formula	symmetry	system	functional	remark	result	observed
hexagonal Mn3Ge	-	+2.4% isotropic strain within the (11-20) plane	GGA-PBEsol	-	cell volume per atom 11.8 Å³/atom	-
Cd3Zn3S2Se4	P3m1, No. 156	-1.6% [1-100] uniaxial strain	GGA-PBEsol	-	minimum optical phonon frequency ω_min at the Γ point (imaginary modes negative) 24.21 1/cm	-
MgZnTe2	Pmc21	-	rMS-RPBEl	doubtful: the cell isn't fully relaxed	cell volume per atom 31.9 Å³/atom	-
ZrTi2Ru	P4/mmm	-	TM	-	ΔEf -0.35 eV atom⁻¹	-
MgZn3Se2Te2	P3m1, No. 156	-2.4% isotropic strain within the (0001) plane	r2SCAN meta-GGA	-	elastic strain energy 10.07 meV atom⁻¹; average of the two in-plane principal stresses (tension taken as positive) -2.610 GPa	-
ordered AlP0.2Sb0.8	I-4, No. 82	+2.4% isotropic strain within the (001) plane	GGA-PBEsol	without LO-TO splitting	maximum zone-center phonon frequency (no LO-TO splitting) 377 1/cm	-
IrB	P63/mmc	-	GGA-PBEsol	-	DOS within ~0.2 eV of EF 0.144 states/eV per atom	-
MgAu2Al	Fm-3m	-	HISS	-	DOS within ~0.2 eV of EF 0.208 states/eV per atom; mean Fermi velocity ⟨vF⟩ 15.74 10⁵ m/s	-
PtNi3	R-3m, No. 166	-	PET-OMat-S (machine-learned potential)	-	highest zone-center phonon frequency of the computed cell 261.6 1/cm	-
ordered MgAs0.5P3.5	P1, No. 1	+1% isotropic strain within the (001) plane	r2SCAN meta-GGA	-	elastic strain energy 1.455 meV atom⁻¹; average of the two in-plane principal stresses (tension taken as positive) 1.141 GPa	-
Ba2PtZnSb2	Amm2, No. 38	-	vdW-DF2	-	cell volume per atom 34.2 Å³/atom	-
Ta2Cu	I4/mmm, No. 139	constrained to the Ta2Pt lattice	PET-OMat-S (machine-learned potential)	without LO-TO splitting	maximum zone-center phonon frequency (no LO-TO splitting) 163 1/cm	-
ordered ZnSe0.125Te0.875	P3m1, No. 156	-2% isotropic strain within the (10-10) plane	Stillinger-Weber (force field)	-	minimum optical phonon frequency ω_min at the Γ point (imaginary modes negative) 22.08 1/cm	-
Cu5Ge	R32	+2.4% biaxial strain in the (0001) plane, other dimensions held	HSE06 hybrid DFT	-	minimum optical phonon frequency ω_min at the Γ point (imaginary modes negative) 92.56 1/cm	-
ordered Hf0.5Ti0.5Al	P4/mmm, No. 123	-	PET-MAD-S 1.6 (machine-learned potential)	-	VRH shear modulus G 61.88 GPa; Young's modulus E in the Hill approximation 157.4 GPa; c11 163.7 GPa; c12 86.62 GPa; c13 92.88 GPa; c33 163.0 GPa	-
Sr2IrNi	R3m	-	vdW-DF2	-	cell volume per atom 32.4 Å³/atom	-
BaSrAl4O8	P-31m, No. 162	-	G0W0+BSE	-	refractive index n at 589 nm with electron-hole interaction 1.757	-
ordered InP0.5As0.5	R3m, No. 160	+3% isotropic strain within the (0001) plane	GGA-PBEsol	-	cell volume per atom 27.9 Å³/atom	-
Hg3Ag	Cmmm, No. 65	-	r2SCAN+SOC	-	cell volume per atom 21.9 Å³/atom	-
CdZn3Se3Te	Cm, No. 8	uniaxially strained by +3% along [001], zero transverse strain	r2SCAN meta-GGA	-	theoretical bandgap energy 0.72 eV	-
BiOI (bismuth(III) oxyiodide)	C2/m, No. 12	-	HSE06+D3(BJ)	-	ΔEf -1.04 eV atom⁻¹	-
SrZnO2	R-3m	-2.4% biaxial strain in the (0001) plane	LC-ωPBE	-	theoretical Eg (direct) 9.947 eV	SrZnO2 (Pnma): band gap = 3.95 eV (nanostructure, optical absorption edge)
NaLiTe	F-43m, No. 216	-	GGA-PBEsol	-	c44 9.43 GPa; polycrystalline Poisson's ratio ν (Hill average) 0.303; polycrystalline longitudinal elastic wave velocity vl 3.414 km s⁻¹; aggregate shear-wave velocity VS 1.815 km s⁻¹; Debye temperature (elastic) 200.2 K	-
K4SiGeP4	I222, No. 23	-	HISS	-	theoretical bandgap energy 2.13 eV	-